Computed values

Crystal	Space group	System	experiment	Functional	Remark	Result
tetragonal Ti4IrAu intermetallic	P4/mmm, no. 123	-	-	GAM	doubtful: it includes the strain energy of another functional's geometry	formation energy -0.38 eV/atom
LN-type ZnSnO3	-	-	band gap = 3.4 eV	GGA-PBEsol	-	calculated band gap 1.25 eV
MgHf3N	Cmcm	(110) surface, 6.3 Å film	-	BEEF-vdW	-	density of states within about 0.2 eV of the Fermi level 1.262 states/eV per atom
cubic barium nickel osmium oxide (Ba2NiOsO6)	Fm-3m, no. 225	-	-	HSE	doubtful: the run may have ended in a false, metastable or unconverged electronic or spin state	density of states within about 0.4 eV of the Fermi level 0.308 states/eV per atom
monoclinic yttrium scandium antimonide (Y5ScSb6)	C2/m, no. 12	neutral vacancy on the Y sublattice (site 1 of 3), 36-atom supercell, elemental reference states	-	HSE	doubtful: it includes the strain energy of another functional's geometry	formation energy 5.49 eV
KVCl6	F-43m	Mo substituting for V, 1 in 4	-	GGA-PBEsol	-	calculated widest gap near the Fermi level 0.597 eV; calculated gap between filled and empty levels 0.000 eV
triclinic calcium molybdenum nitride (Ca2MoN3)	P-1, no. 2	(0 0 1)-oriented surface, 11.8 Å thick film	-	MACE-MPA-0+D3(BJ) (machine-learned potential)	-	surface energy 1.09 J/m2
tetragonal Sr3Mg2Cd2La intermetallic	I4mm, no. 107	-	-	vdW-DF-cx	doubtful: it includes the strain energy of another functional's geometry	energy of mixing from Sr3Mg4La and Sr3Cd4La in the P4/mmm structure 12.09 meV/atom
triclinic rubidium mercury tin sulfide (Rb2Hg3Sn2S8)	P-1, no. 2	-	Rb2Hg3Sn2S8 (monoclinic): band gap = 2.4 eV	HISS+SOC	-	calculated band gap 3.21 eV
WCoNi2	I-4m2	neutral Ni vacancy (site 1 of 2), 32-atom cell, from the pure elements	-	GGA-PBEsol	-	formation energy 1.90 eV
rhombohedral CsZn2BO3Cl2	R32, no. 155	neutral vacancy on the Cs sublattice, cell size N_atoms = 36	-	HISS	-	calculated widest gap near the Fermi level 6.332 eV; calculated gap between filled and empty levels 0.188 eV; net spin moment of the cell 1 μB; largest spin moment on one atom 0.113 μB
Ta3VN4	P-6m2	(11-20) surface, 4.3 Å film	-	r²SCAN	-	surface energy 3.37 J/m2
orthorhombic Ba5In4S7Te4	Imm2, no. 44	-	band gap = 2.13 eV (optical absorption edge)	DD-RSH-CAM+SOC	-	calculated widest gap near the Fermi level 2.296 eV; calculated gap between filled and empty levels 2.296 eV
(0 0 1)-oriented orthorhombic ScAsSe surface	Pnma, no. 62	13.6 Å thick film	-	r²SCAN	-	surface energy 0.66 J/m2
orthorhombic Ca3RhCu intermetallic	Pmmn, no. 59	(0 0 1)-oriented surface, 6.5 Å thick film	-	optB88-vdW	doubtful: it includes the strain energy of another functional's geometry	surface energy 0.64 J/m2
Sc3GaO	-	(110) film, about 13 Å thick (on the ordered crystal's own axes), with Y for the outermost Sc	-	HSE	-	work function 2.81 eV
tetragonal strontium bismuth oxide (Sr4Bi2O)	I4/mmm, no. 139	-	a = 4.995 Å (single crystal, 298 K, single-crystal X-ray diffraction)	r²SCAN	-	lattice constant a 5.030 Å; lattice constant c 17.55 Å; density 5.866 g/cm³; mean distance to the nearest neighbour 2.889 Å; mean distance from Bi to its 9 nearest neighbours 3.531 Å
cubic Y2RuNi intermetallic	Fm-3m, no. 225	(1 1 0)-oriented surface, 9.5 Å thick film	-	GGA-PBEsol	-	surface energy 1.46 J/m2
monoclinic copper cobalt sulfide (CuCoS2)	P2_1/m, no. 11	-	-	SevenNet-0 (machine-learned potential)	-	volume 16.6 Å³/atom
tetragonal MgCu2GeO4	I-4, no. 82	-	-	rSCAN	-	calculated band gap 0.00 eV
monoclinic TiNb2Mo4Al intermetallic	C2/m, no. 12	-	-	GGA-PBEsol	-	volume 15.7 Å³/atom
trigonal mercury bismuth arsenide (HgBiAs)	P3m1, no. 156	neutral antisite Bi on the As sublattice, cell size N_atoms = 27	-	r2SCAN+SOC	-	density of states within about 0.4 eV of the Fermi level 0.270 states/eV per atom
cubic magnesium rhodium selenide (MgRh4Se8)	F-43m, no. 216	(0 0 1)-oriented surface, 10.4 Å thick film	-	GGA-PBEsol	-	calculated band gap 0.00 eV
monoclinic SrCa4Ag2 intermetallic	P2_1/m, no. 11	-	-	PET-OMat-S (machine-learned potential)	-	volume 34.7 Å³/atom
orthorhombic Ag2CdGeS4	Pmn2_1, no. 31	Cl replacing S (site 1 of 3), 1-in-16 replacement	undoped Ag2CdGeS4 (orthorhombic): band gap = 2.32 eV	HSE	doubtful	calculated widest gap near the Fermi level 0.989 eV
orthorhombic iron arsenide (Fe5As)	Cmmm, no. 65	(0 1 0)-oriented surface, 17.8 Å thick film	-	HSE	doubtful: it includes the strain energy of another functional's geometry	surface energy 2.52 J/m2
SrRuO3	C2221	K substituting for Sr (10-fold site), 1 in 8	-	vdW-DF	-	density of states within about 0.4 eV of the Fermi level 0.597 states/eV per atom
orthorhombic tantalum iridium silicide (TaIrSi)	Pnma, no. 62	(1 1 0)-oriented surface, 6.5 Å thick film	-	v2-sregTM	-	work function 4.55 eV
(1 0 0)-oriented orthorhombic InAl2NP2 surface	Imm2, no. 44	5.6 Å thick film	-	HSE	-	calculated smallest direct gap 1.798 eV
orthorhombic cesium gadolinium cadmium selenide (CsGdCdSe3)	Cmcm, no. 63	-	-	mBEEF	-	largest spin moment on one atom 6.837 μB
orthorhombic IrCoNiAl3 intermetallic	Amm2, no. 38	neutral vacancy on the Al sublattice (next to 6 Al, 2 Co, 2 Ir and 4 Ni), cell size N_atoms = 24	-	PBEsol+DMFT	-	largest lasting moment of a d shell in the paramagnet 0.304 μB; largest instantaneous moment of a d shell 1.378 μB
Pd7SnGe2	I4/mmm	(100) surface, 6.0 Å film	-	r²SCAN	-	mean distance to the nearest neighbour 2.534 Å; distance between the film's outermost nuclei 4.173 Å; shortest distance between two atoms 2.464 Å